Computed values

We ran r²SCAN on calcium on the potassium site (Ca_K) in K2HfTaO6 (Fm-3m) (1 of 8 replaced) and found that its lattice constant a is 8.122 Å, its mean distance from the doped site to its 12 nearest neighbours is 2.782 Å and its change in volume per atom is -0.703 %. When manganese on the rhodium site (Mn_Rh) in InRhF6 (R-3) (1 of 4 replaced) is calculated with r²SCAN, the lattice constant a is 5.052 Å, the lattice constant c is 14.18 Å, the mean distance from the doped site to its 6 nearest neighbours is 1.934 Å and the change in volume per atom is 0.281 %. When indium on the aluminum site (In_Al) (next to 3 Ag, 6 Al and 3 Cu) in Ag2CuAl4 (R3m) (1 of 16 replaced) is calculated with r²SCAN, the lattice constant a is 2.912 Å, the lattice constant c is 45.28 Å, the mean distance from the doped site to its 12 nearest neighbours is 2.861 Å and the change in volume per atom is 1.959 %. When gallium on the silicon site (Ga_Si) in ordered LaFeGe0.5Si0.5 (P4mm) (1 of 4 replaced) is calculated with r²SCAN, the lattice constant a is 4.167 Å, the lattice constant c is 7.081 Å, the mean distance from the doped site to its 4 nearest neighbours is 2.445 Å and the change in volume per atom is 0.531 %. When Ta2CoSi2 (Immm) is calculated with r²SCAN, the lattice constant a is 3.583 Å, the lattice constant b is 4.996 Å, the lattice constant c is 7.720 Å, the density is 11.46 g/cm³, the mean distance to the nearest neighbour is 2.395 Å and the mean distance from Ta to its 15 nearest neighbours is 2.893 Å. When vanadium on the titanium site in LaTiAlGe2 (I-4m2) (1 of 5 replaced) is calculated with r²SCAN, the lattice constant a is 4.110 Å, the lattice constant c is 12.00 Å, the mean distance from the doped site to its 8 nearest neighbours is 2.748 Å and the change in volume per atom is -0.254 %. When gallium monoxide (Immm) is calculated with PBEsol, the lattice constant a is 3.284 Å, the lattice constant b is 3.972 Å, the lattice constant c is 8.245 Å, the density is 5.294 g/cm³, the mean distance to the nearest neighbour is 1.952 Å and the mean distance from Ga to its 4 nearest neighbours is 2.021 Å. When ordered Ta0.5Nb0.5WSe4 (P3m1) is calculated with r2SCAN+rVV10, the lattice constant a is 3.378 Å and the lattice constant c is 26.06 Å. When beryllium on the silicon site (Be_Si) in tribarium silicate (I4/mcm) (1 of 4 replaced) is calculated with r²SCAN, the lattice constant a is 7.262 Å, the lattice constant c is 11.36 Å, the mean distance from the doped site to its 4 nearest neighbours is 1.621 Å and the change in volume per atom is -0.234 %. When Sb substituting for As in InAlPAs (I212121) (1 in 10) is calculated with r²SCAN, the lattice constant a is 5.807 Å, the lattice constant b is 5.813 Å, the lattice constant c is 11.58 Å, the mean distance from the doped site to its 4 nearest neighbours is 2.679 Å and the change in volume per atom is 1.200 %. We ran r²SCAN on magnesium on the lithium site (Mg_Li) (site 1 of 2) in Li3IrO4 (P-1) (1 of 18 replaced) and found that its lattice constant a is 3.058 Å, its lattice constant b is 5.006 Å, its lattice constant c is 5.079 Å, its mean distance from the doped site to its 6 nearest neighbours is 2.069 Å and its change in volume per atom is 0.620 %. When carbon on the boron site (C_B) in LuFe4B (P6/mmm) (1 of 6 replaced) is calculated with PBEsol, the lattice constant a is 4.920 Å, the lattice constant c is 6.865 Å, the mean distance from the doped site to its 6 nearest neighbours is 1.992 Å and the change in volume per atom is -0.448 %. When O substituting for N (next to 6 Ta) in Ta2Nb2CN3 (P-3m1) (16.7% O) is calculated with r²SCAN, the lattice constant a is 3.045 Å, the lattice constant c is 11.02 Å, the mean distance from the doped site to its 6 nearest neighbours is 2.328 Å and the change in volume per atom is 0.206 %. We ran r²SCAN on Pt substituting for Co in HfCo2Al5 (I4/mmm) (1 in 8) and found that its lattice constant a is 3.955 Å, its lattice constant c is 14.65 Å, its mean distance from the doped site to its 12 nearest neighbours is 2.635 Å and its change in volume per atom is 1.420 %. When Ge substituting for In in PtIn2 (Fm-3m) (1 in 16) is calculated with r²SCAN, the lattice constant a is 6.380 Å, the mean distance from the doped site to its 4 nearest neighbours is 2.651 Å and the change in volume per atom is -1.122 %. When Mg3Y3PdAuCu (P3) is calculated with r²SCAN, the lattice constant a is 7.595 Å and the lattice constant c is 3.940 Å. When zinc blende boron arsenide is calculated with r²SCAN, the lattice constant a is 4.787 Å, the density is 5.192 g/cm³, the mean distance to the nearest neighbour is 2.073 Å and the shortest distance between two atoms is 2.073 Å. As measured, it has a = 4.777 Å (zinc blende, single crystal, 300 K, single-crystal XRD) and a density of 5.22 g/cm³ (zincblende, 300 K). We ran r²SCAN on barium on the strontium site (Ba_Sr) in Sr2Ca3LaTe6 (C2/m) (1 of 6 replaced) and found that its lattice constant a is 20.09 Å, its lattice constant b is 4.595 Å, its lattice constant c is 9.242 Å, its mean distance from the doped site to its 6 nearest neighbours is 3.397 Å and its change in volume per atom is 0.988 %. We ran r²SCAN on gallium on the indium site (Ga_In) (site 3 of 3) in ordered In0.5Al0.5Sb (Pm) (1 of 12 replaced) and found that its lattice constant a is 7.766 Å, its lattice constant b is 4.484 Å, its lattice constant c is 10.98 Å, its mean distance from the doped site to its 4 nearest neighbours is 2.679 Å and its change in volume per atom is -0.798 %. We ran HSE06 on Sr3PbTe4 (P4/mmm) and found that its lattice constant a is 4.700 Å, its lattice constant c is 13.34 Å, its density is 5.524 g/cm³, its mean distance to the nearest neighbour is 3.310 Å and its shortest distance between two atoms is 3.300 Å. We ran r²SCAN on Hf substituting for Mo in WMoSi2 (P4mm) (1 in 8) and found that its lattice constant a is 3.193 Å, its lattice constant c is 5.547 Å, its mean distance from the doped site to its 14 nearest neighbours is 2.870 Å and its change in volume per atom is 1.306 %. When MgRuPb2O6 (C2/m) is calculated with r²SCAN, the lattice constant a is 9.620 Å, the lattice constant b is 5.566 Å and the lattice constant c is 5.638 Å. We ran r²SCAN on In substituting for Sn (site 2 of 3) in Pb3Sn3SSe5 (P3m1) (1 in 12) and found that its lattice constant a is 4.285 Å, its lattice constant c is 21.07 Å, its mean distance from the doped site to its 6 nearest neighbours is 3.065 Å and its change in volume per atom is -0.866 %. When cadmium on the magnesium site (Cd_Mg) (14-fold site) in Mg8YZn4 (I4/mmm) (1 of 32 replaced) is calculated with r²SCAN, the lattice constant a is 9.732 Å, the lattice constant c is 5.407 Å, the mean distance from the doped site to its 14 nearest neighbours is 3.148 Å and the change in volume per atom is -0.219 %. When EuZn2Ga2 (P4/nmm) is calculated with PBEsol (remark: doubtful: the k-mesh, or the interpolation on it, may be too coarse), the lattice constant a is 4.173 Å and the lattice constant c is 10.66 Å. When rhodium on the magnesium site (Rh_Mg) in magnesia (Fm-3m) (1 of 27 replaced) is calculated with r²SCAN, the lattice constant a is 4.216 Å, the mean distance from the doped site to its 6 nearest neighbours is 2.185 Å and the change in volume per atom is 0.798 %. When iron on the manganese site (Fe_Mn) in Mn2PdNi9 (P4/mmm) (doped with 12.5% iron) is calculated with PBEsol, the lattice constant a is 3.534 Å, the lattice constant c is 10.59 Å, the mean distance from the doped site to its 12 nearest neighbours is 2.468 Å and the change in volume per atom is -0.203 %. When yttrium on the calcium site (Y_Ca) in calcium ruthenium trioxide (P6322) (1 of 6 replaced) is calculated with r²SCAN, the lattice constant a is 5.458 Å, the lattice constant c is 5.117 Å, the mean distance from the doped site to its 6 nearest neighbours is 2.294 Å and the change in volume per atom is -0.676 %. We ran r²SCAN on RuPd3Ge4 (Pm) and found that its lattice constant a is 5.803 Å, its lattice constant b is 3.347 Å, its lattice constant c is 6.467 Å, its density is 9.398 g/cm³, its mean distance to the nearest neighbour is 2.480 Å and its β of the conventional cell is 90.05 °. We ran r²SCAN on Pt substituting for Co in Ru3CoAl4 (P4/mmm) (1 in 4) and found that its lattice constant a is 2.964 Å, its lattice constant c is 11.83 Å, its mean distance from the doped site to its 8 nearest neighbours is 2.601 Å and its change in volume per atom is 1.327 %. We ran r²SCAN on lithium on the silver site (Li_Ag) in AgZn7Ga4 (P-3m1) (1 of 4 replaced) and found that its lattice constant a is 2.890 Å, its lattice constant c is 25.80 Å, its mean distance from the doped site to its 12 nearest neighbours is 2.803 Å and its change in volume per atom is -0.478 %. We ran r²SCAN on ordered Ge0.75Si0.25 (C2) and found that its lattice constant a is 8.328 Å, its lattice constant b is 8.291 Å and its lattice constant c is 7.020 Å.